Simulation summary

zirconium chloride (No. 13), (010) in-plane biaxial strain of +1.5% | PBE+D3(BJ) | strain energy 0.651 meV/atom | mean biaxial stress (tension positive) 0.367 GPa
RbCs₂Br₃ (No. 139) | DFT (PBE) | CBM effective mass 0.39 m_0
SnO (F-43m) | SevenNet-0 (machine-learned potential) (remark: doubtful: it includes the strain energy of another functional's geometry) | relative total energy (Cmc21 phase taken as zero) 326.8 meV/atom
Sn₃Cu (No. 12), under 6 GPa | DFT (LDA) | V/N 20.7 Å³ per atom
SnPBr (No. 156), under 1 GPa | r2SCAN+rVV10 (remark: without LO-TO splitting) | top zone-centre optical mode 321 1/cm
WHfTaC₃ (No. 44) | MACE-MPA-0 (machine-learned potential) | G_VRH 198.7 GPa | modulus of elasticity (Hill average) 501.7 GPa | νH 0.263 | longitudinal wave speed cL in a polycrystal 6.593 km s⁻¹ | speed of sound (shear waves, polycrystal) 3.740 km s⁻¹ | Debye temperature from elastic wave velocities 551.9 K
SMoO6 (P4212) | DFT (LDA) | mass density 3.760 g/cm3 | average nearest-neighbor distance 1.675 angstrom | lattice parameter a 4.684 angstrom | unit-cell parameter c 9.017 angstrom | ⟨dNN⟩ (S site, 5-fold coordination) 1.688 angstrom
VHfN₂ (No. 47), -2.25% biaxial strain parallel to (001), zero out-of-plane strain | DFT (PBE) | electronic density of states near the Fermi level (within about 0.4 eV) 0.368 states/eV per atom | max. atomic spin moment ms 1.641 μB | mean biaxial stress (tension positive) -16.49 GPa
NbTaCN (No. 156) | DFT (PBEsol) | electronic density of states near the Fermi level (within about 0.2 eV) 0.599 states/eV per atom | mean Fermi velocity ⟨vF⟩ 3.381 10⁵ m/s
Pb3F5I (Cmc21), +3.6% shear strain between [010] and [100] | DFT (PBEsol) | calculated minimum direct band gap 3.526 eV
PbSi₇C₈ (No. 160) | PET-OMAD-S (machine-learned potential) (remark: without LO-TO splitting) | top zone-centre optical mode 892 1/cm
ordered AlP₀.₅As₀.₅ (No. 160), (0001) in-plane biaxial strain of -2% | DFT (PBE) | CBM effective mass 0.32 m_0
SrO (Fm-3m), on the lattice of BaO | revPBE+D3(BJ) | harmonic average of the effective mass of holes over crystal directions 0.929 m_0 | G_VRH 25.76 GPa | modulus of elasticity (Hill average) 58.23 GPa | single-crystal elastic constant C11 38.76 GPa | single-crystal elastic constant C12 19.99 GPa; vs measured: unstrained SrO (cubic, Fm-3m): Young's modulus = 143 GPa (polycrystal, 293 K); unstrained SrO (rock salt, Fm-3m): shear modulus = 58.72 GPa (single crystal, 300 K, Hill average from single-crystal constants, ultrasonic pulse)
LiAgClBr (P4/mmm), +2.4% biaxial strain in the (100) plane | revTPSS | calculated bandgap energy 1.27 eV
scandium sesquioxide (No. 167) | rigid-ion Morse (force field) | V/N 11.7 Å³ per atom; vs measured: Sc2O3 (Ia-3): volume = 11.92 Å³/atom (diffraction)
ScIn2GaO6 (R3) | MACE-MPA-0 (machine-learned potential) | lowest ω_opt(Γ) (< 0 if imaginary) 134.0 1/cm